Formula  Symmetry  Theory  Formation energy [eV atom⁻¹]  experimental value
GaSn$_{2}$VO$_{6}$  No. 146  r²SCAN  -1.80  -
Fe4RhAlSi4  P4mm  r²SCAN  -0.38  -
Sr3Ga2O6  I4/mmm  r²SCAN  -2.65  -
CuSc$_{3}$O$_{5}$  No. 55  r2SCAN+U  -3.21  -
BaKrF$_{8}$  No. 89  r2SCAN+rVV10  -1.06  -
TaVMoSi$_{6}$  No. 3  r²SCAN  -0.43  -
Li$_{2}$GeO$_{3}$  No. 12  r²SCAN  -2.13  -
In$_{2}$S$_{3}$  No. 151  r²SCAN  -0.73  In2S3 (I41/amd): formation enthalpy = -355.6 kJ/mol (298 K)
ZnSnN2  Pmc21  r²SCAN  -0.08  -
BaZrO$_{3}$  No. 221  r2SCANh  -3.62  BaZrO3 (cubic perovskite, Pm-3m): formation enthalpy = -1780 kJ/mol (powder, 298.15 K, emf third-law analysis combined with binary oxide data)
Bi$_{3}$PdGe$_{2}$Sb$_{3}$O$_{18}$  No. 149  r2SCAN+rVV10  -1.52  -
Li$_{3}$Cd  No. 221  r²SCAN  -0.15  -
CuBe2CoO4  R3m  r2SCAN+U  -2.04  -
Ga3GeSbAs2  Pmn21  r2SCAN+rVV10  -0.28  -
Ca$_{2}$Mg$_{6}$SnP$_{6}$  No. 148  r²SCAN  -0.91  -
K2Se3  Cmce  r²SCAN  -0.86  -
MgAl$_{2}$Ti$_{3}$O$_{10}$  No. 2  r²SCAN  -3.25  -
hexagonal Gd$_{2}$O$_{3}$  No. 164  r²SCAN  -3.69  Gd2O3 (Ia-3): formation enthalpy = -1817.1 kJ/mol (298 K)
Co$_{2}$Sn$_{3}$Te$_{3}$  No. 148  r²SCAN  -0.18  -
BiSb$_{3}$Te$_{6}$  No. 11  r2SCAN+rVV10  -0.13  -
NaSm3SiTe3S4  P63  HSE06  -1.54  -
LaIrSe$_{2}$S  No. 62  HSE06+D3  -1.50  -
Hf$_{2}$Zr$_{6}$Ta$_{2}$O$_{21}$  No. 46  r²SCAN  -3.59  -
WB  No. 62  r²SCAN  -0.34  WB (tetragonal, I41/amd): formation enthalpy = -71.1 kJ/mol (298 K)
NaIrSe2  Fd-3m  r2SCAN+rVV10  -0.70  -
W$_{2}$AlSi$_{3}$  No. 99  r²SCAN  -0.27  -
MgInSb  No. 129  r2SCAN+rVV10  -0.21  -
1T-GeTe$_{2}$  No. 164  r2SCAN+D4  0.09  -
ZnRh$_{2}$Se$_{4}$  No. 227  r²SCAN  -0.60  -
Li5Ge4  Amm2  PBEsol  -0.20  -
Bi2O3  Pccn  HSE06  -1.11  Bi2O3 (P21/c): formation enthalpy = -137.8 kcal/mol
(NH$_{4}$)$_{4}$NbW$_{4}$O$_{15}$  No. 81  r²SCAN  -1.36  -